1. KBaP (space group F-43m): DFT (r2SCAN) a-axis lattice constant 7.639 Å, mass density 3.090 g/cm³, mean distance to the closest neighbouring atom 3.308 Å, P–neighbour distance averaged over the 8 closest atoms 3.308 Å
2. rhombohedral In4AlN2As3 (space group R3m, rhombohedral): HISS theoretical band gap Eg 0.0 eV
3. CsSrH2F (space group P4/mmm), +3% biaxial strain in the (001) plane, other dimensions held: HSE06+BSE ground-state direct-exciton binding energy 0.795 eV, lowest bright exciton energy 3.050 eV, 589 nm refractive index with excitonic contributions included 1.928
4. orthorhombic ordered Ga0.75Al0.25As0.25Sb0.75 (space group Pmm2, orthorhombic), +2.4% biaxial strain in the (100) plane, other dimensions held: SevenNet-0 (machine-learned potential) E_strain 10.13 meV per atom, mean in-plane stress σ∥ (positive = tensile) 2.257 GPa
5. triclinic KHTe (space group P1, triclinic): PET-MAD-S 1.6+D3(BJ) (machine-learned potential) (remark: doubtful) mean atomic volume 28 Å³ per atom
6. half-Heusler NbIrSn: DFT (LDA) ΔHf -0.5 eV atom⁻¹
7. cubic LiScAuTl (space group F-43m, cubic): MS2 (remark: doubtful: the gap is so narrow that the bands may be crossed or inverted) theoretical band gap Eg 0.1 eV
8. RuCd2 (space group I4/mcm): DFT (r2SCAN) DOS near EF (about ±0.4 eV) 0.599 states/eV per atom, maximum phonon frequency at Γ (simulation cell) 277.3 cm^-1, free-carrier plasma energy averaged over all directions 5.750 eV, intraband plasma frequency ωp (E ∥ ab) 4.937 eV, ωp ∥ c 7.102 eV, directionally averaged resistivity–mean free path product 10.09 10⁻¹⁶ Ω m²
9. Ta2WMoN4 (space group Pmm2): DFT-PBEsol incompressibility 375 GPa
10. tetragonal LaAg2Si2 (space group I4/mmm, tetragonal): hybrid DFT (HSE06) (remark: doubtful: it includes the strain energy of another functional's geometry) ΔHf -0.5 eV atom⁻¹
11. tetragonal SrMgAu2Sn (space group I-4m2, tetragonal): DFT-PBEsol incompressibility 67 GPa
12. tetragonal AgZnVO4 (space group I-4, tetragonal), +1.6% biaxial strain in the (100) plane: HISS theoretical smallest direct gap 4.941 eV, E_strain 1.926 meV per atom, mean in-plane stress σ∥ (positive = tensile) 1.250 GPa
13. monoclinic ordered Hf0.5Ti0.5Se2 (space group C2/c, monoclinic): SCAN+rVV10 ΔHf -1.4 eV atom⁻¹
14. Hf3MnO (space group Pm-3m): DFT-PBEsol incompressibility 155 GPa
15. hexagonal Hf4C2SbP (space group P-6m2, hexagonal): hybrid DFT (HSE06) ΔHf -1.0 eV atom⁻¹
16. perovskite LaInO3, -1.5% uniaxial strain along [100]: DFT-PBEsol mean atomic volume 14 Å³ per atom; vs measured: unstrained LaInO3 (Pnma): volume = 13.97 Å³/atom (295 K, diffraction)